Within r2SCAN, GaMn₃N [Pm3̄m] is found to have a shear modulus of 68 GPa and a Young's modulus E of 170 GPa.
Bi₃Lu₃Sr₂Ba₄O₁₈ [Cm] was studied in r2SCAN, where its optical dielectric constant equals 4.54, its minimum optical phonon frequency at q = 0 equals 10 cm-1 and its highest optical phonon frequency for q → 0 including the nonanalytic term equals 687 cm-1.
Cs₂Te₂ [Pbam] was studied in HSEsol, of the electrons alone, at long wavelengths, where its birefringence magnitude equals 0.301 and its index of refraction (n) equals 2.198.
Within G0W0@r2SCAN, Tl₃AsO₄ [P6₃] is found to have a theoretical E_g,dir − E_g (G0W0, no excitonic effects) of 0.21 eV.
Within r2SCAN, CdNdKTe₃ [Cmcm] is found to have a formation energy from the elements of -1.3 eV per atom.
The (111) surface plane of Al₃Ni₄Ta [Im3̄m] (ISPIN = 1) was studied in r2SCAN, where its surface energy σ equals 2.2 J m⁻².
Within Boltzmann equation in the hybrid HSE06, α-MnB₂O₄ (temperature: 300) is found to have a HSE06-BTE average phonon linewidth normalized by frequency at 300 K of 1.95 % and an off-diagonal share of the lattice thermal conductivity at 300 K in an HSE06 BTE calculation of 30.93 %.
CaZnOS [P63mc] was studied in r2SCAN, where its average volume per atom equals 17 A^3/atom.
t-HfO₂ was studied in r2SCAN, where its high-frequency dielectric constant ε_∞ (r2SCAN) equals 4.73. In experiments on HfO2 (phase not stated), the electronic permittivity is 4 (refractive index squared).
ZnLi₂GeO₄ [Pc] was studied in HSE06, where its theoretical band gap equals 5.1 eV.
EuGe2-type SrGe₂ was studied in rev-vdW-DF2, where its theoretical band gap equals 0.0 eV.
Li3Mn2(P2O7)2 [P1] was studied in r2SCAN, where its theoretical band gap equals 0.4 eV.
Within Boltzmann equation in r2SCAN, SnS₂ [Fd3̄m] is found to have a highest-to-lowest directional ratio of lattice thermal conductivity κ_l at 300 K obtained by solving the BTE with r2SCAN force constants of 1.00, a lowest directional κ_L at 300 K (r2SCAN, phonon BTE) of 6.50 W m⁻¹ K⁻¹, a mean fractional phonon linewidth ⟨Γ/ω⟩ at T = 300 K from r²SCAN of 1.9 % and an orientation-averaged phonon thermal conductivity at 300 K from r²SCAN Boltzmann transport calculations of 6.50 W m⁻¹ K⁻¹. When SnS2 (P-3m1) is measured, the thermal conductivity is 3.45 W/(m K) (nanostructure, 16 nm, in the basal plane, 295 K, microfabricated thermoelectric measurement platform).
Hf₄C₃ [C2/m] was studied in r2SCAN+rVV10, for the best-conducting or the mean polarisation (remark: above a zero of ε1 at 1.09 eV that is too damped to count), where its first plasmon energy E_p (best-conducting or mean polarisation) equals 17.36 eV.
beta-Zn₃P₂O₈ was studied in HSE06, where its theoretical band gap equals 5.4 eV.
Pt₄B₃ [C2/c] was studied in r2SCAN, where its formation energy from the elements equals -0.2 eV per atom.
VMg₂N₃ [Cmc2₁] was studied in HSE06, where its total magnetic moment per atom equals 0.0 μB per atom.
Within r2SCAN, Al₃TiY₂ [R3̄m] is found to have an RMS Fermi velocity v_F,rms of 2.68 10⁵ m/s, an ω_p (E ∥ a) of 1.59 eV, an ω_p (E ∥ b) of 1.59 eV and a c-axis plasma frequency of 1.47 eV.
Within r2SCAN, orthorhombic perovskite CoNdO₃ (remark: 4f moments left out) is found to have a total magnetic moment per atom of 0.0 μB per atom.
2H-ScCuO₂ was studied in r2SCANh, where its static dielectric constant equals 12.
Mo₂FeTlO₈ [P3̄] was studied in r2SCAN+U, where its shear modulus equals 18 GPa and its Young's modulus E equals 39 GPa.
Within r2SCAN, MgMnGe [P4/nmm] is found to have a formation energy from the elements of -0.3 eV per atom.
Within r2SCAN, ScNb3C4 [Cmmm] is found to have a formation energy from the elements of -0.7 eV per atom.
Within r2SCAN, Ti₂Ca₃O₇ [I4/mmm] is found to have an average volume per atom of 12 A^3/atom.
Within Boltzmann equation in r2SCAN, Lu₂SrO₄ [Pnma] (temperature: 300) is found to have an orientation-averaged phonon thermal conductivity at 300 K from r²SCAN Boltzmann transport calculations of 6.02 W m⁻¹ K⁻¹, a minimum over directions of the r2SCAN lattice thermal conductivity (LTC) at 300 K of 3.86 W m⁻¹ K⁻¹, a κ_L,max/κ_L,min (r2SCAN, 300 K) of 2.62, a mean fractional phonon linewidth ⟨Γ/ω⟩ at T = 300 K from r²SCAN of 2.2 % and a coherence fraction κ_C/(κ_P + κ_C) at 300 K from r2SCAN BTE calculations of 6.30 %.
TiTeS [P2₁/m] was studied in r2SCAN+D4, from the optical spectrum, where its Drude plasma frequency equals 1.72 eV.
Sc2GaS [Cmcm] was studied in r2SCAN+rVV10, where its average volume per atom equals 19 A^3/atom.
Within r2SCAN+rVV10, Zn₃Sb₂O₈ [P2₁/c] is found to have a bulk modulus B of 102 GPa.
The (01-12) surface of berlinite AlPO4 [P3121] was studied in r2SCAN, where its VBM depth below vacuum equals 8.3 eV.
Ir₂YO₆ [P3̄1m] was studied in HSE06, where its theoretical E_g^dir equals 0.89 eV.
β-Sr₂SiO₄ was studied in r2SCAN, where its formation energy from the elements equals -3.3 eV per atom. As measured, it has a formation enthalpy of -3.448 eV/atom (monoclinic).
Zr₂K₂O₅ [Pnna] was studied in r2SCAN+rVV10, where its average volume per atom equals 15 A^3/atom. In the lab, it shows a volume of 15.36 Å³/atom (diffraction).